Within PBEsol+U, rutile CrO2 (P42/mnm) is found to have a magnetic moment per atom of 0.67 μB/atom. Measurements on it find a saturation moment per atom of 0.69 μB (low-temperature saturation value). rhombohedral AgCrSeTe (R3m, no. 160) was studied in r²SCAN, where its magnetic moment per atom equals 0.75 μB/atom. Within PBE+U, monoclinic AgFeF$_{4}$ (P2$_{1}$/c, no. 14) is found to have a magnetic moment per atom of 0.00 μB/atom. Within GGA-PBE, Fe2HfSi2 (Pbcm) is found to have a magnetic moment per atom of 0.23 μB/atom. Within r²SCAN, WVS2Se2 (P-6m2) is found to have a magnetic moment per atom of 0.15 μB/atom. Within GGA-PBE, CrSi2 (Fm-3m) is found to have a magnetic moment per atom of 0.88 μB/atom. Mn2PtPd5 (P4/mmm) was studied in AM05, where its magnetic moment per atom equals 1.06 μB/atom. tetragonal Fe$_{3}$Co$_{3}$Ni$_{4}$ (P4mm, no. 99) (+2% [001] uniaxial strain, lateral dimensions fixed) was studied in GGA-PBE, where its magnetic moment per atom equals 1.55 μB/atom. Experiment gives unstrained Fe3Co3Ni4 (alloy, Fm-3m) a saturation moment per atom of 1.459 μB (saturation magnetisation from 60-300 K extrapolated to 0 K). orthorhombic Ba$_{3}$MnTaO$_{7}$ (Aea2, no. 41) was studied in PBE+U, where its magnetic moment per atom equals 0.33 μB/atom. Within r²SCAN, cubic MnNiSb (F$\bar{4}$3m, no. 216) (at the lattice parameters of MnPtSb) is found to have a magnetic moment per atom of 1.41 μB/atom. In the lab, unstrained MnNiSb (half-Heusler, MgAgAs-type C1b, F-43m) shows a saturation moment per atom of 1.317 μB (single crystal, 2 K, SQUID-VSM magnetometry). FeAl (Pm-3m) was studied in GGA-PBE, where its magnetic moment per atom equals 0.37 μB/atom. Heusler Co2MnGa (Fm-3m) was studied in GGA-PBEsol, where its magnetic moment per atom equals 1.02 μB/atom. In the lab, Co2MnGa (Fm-3m) shows a saturation moment per atom of 1.01 μB (L21, spontaneous magnetisation at 4.2 or 5 K).